Calculated properties

A sheet of MoSe2 (-1% biaxial strain in its plane) was studied in PBEsol, where its min. optical phonon freq. at Γ (imag. as negative) equals 168.7 cm⁻¹.

Within PBE+U, MnCoV2O6 [R3] is found to have a lattice constant a of 5.140 Å and a c-axis lattice parameter of 14.07 Å.

CoPtFe2 [P2/m, #10] was studied in PBE, where its magnetic moment equals 1.86 Bohr magnetons per atom.

In2O3 [C2/m] was studied in SevenNet-l3i5 (machine-learned potential), where its mean atomic volume equals 13.8 Å3/atom. When In2O3 (R-3c) is measured, the volume is 12.61 Å³/atom (diffraction).

Within PBEsol, a two-dimensional (2D) nanosheet of GeBi2Se4 is found to have a lattice constant a of 4.030 Å, an average nearest-neighbour interatomic distance of 2.808 Å and a thickness between the outermost atoms of 10.44 Å.

Within SCAN, α-lithium aluminate [R-3m, #166] (under biaxial strain of +1% in the (11-20) plane) is found to have a calculated bandgap of 7.52 eV.

Within HSE06, a sheet of Sb2SeS2 is found to have a calculated bandgap of 2.57 eV.

Within MACE-MPA-0 (machine-learned potential), Ga2AlP3 [P3m1, #156] (under biaxial strain of -0.5% in the (11-20) plane) is found to have a mean atomic volume of 20.7 Å3/atom.

Within PBE, a two-dimensional (2D) nanosheet of PbCl2 (lead chloride) is found to have a formation energy of -1.20 eV per atom.

Within r2SCAN, Al2GaSb2As [P3m1, #156] is found to have a calculated bandgap of 0.00 eV.

Within HSE06@PBE, Li2TaNbO6 [R3, #146] (R3 atomic arrangement with 60% mixed pairs) is found to have a calculated bandgap of 4.27 eV.

Within LDA, NaCuS [P4/nmm, #129] is found to have a formation energy of -0.81 eV per atom.

NiAs-type titanium monosulfide (uniaxially strained by +1.6% along [0001]) was studied in PBEsol, where its lattice constant a equals 3.192 Å, its c-axis lattice parameter equals 6.518 Å, its mass density equals 4.616 g/cm^3, its average nearest-neighbour interatomic distance equals 2.460 Å, its shortest S–neighbor distance in the first coordination shell equals 2.460 Å and its longest S bond length in the first coordination shell equals 2.460 Å. Experimentally, unstrained TiS (P63/mmc) has a = 3.299, c = 6.38 Å (diffraction) and a density of 4.46 g/cm³.

Within PET-OMAD-S (machine-learned potential), a two-dimensional (2D) nanosheet of ZrTiSn2S8 (+1% equibiaxial in-plane strain) is found to have a strain energy of 1.848 meV per atom and an avg. in-plane σ_2D (tension > 0) of 0.777 N/m.

Within PBEsol, a two-dimensional (2D) nanosheet of Sb4Se5S (-0.8% in-plane uniaxial strain perpendicular to the shortest lattice vector) (remark: doubtful) is found to have a reciprocal of the direction-averaged inverse hole effective mass of 0.894 m0.

CdZn2S3 [P3m1, #156] (uniaxially strained by +1.5% along [11-20]) was studied in Stillinger-Weber (force field), where its strain energy equals 1.596 meV per atom and its longitudinal stress in uniaxial tension (+) or compression (−) equals 1.633 GPa.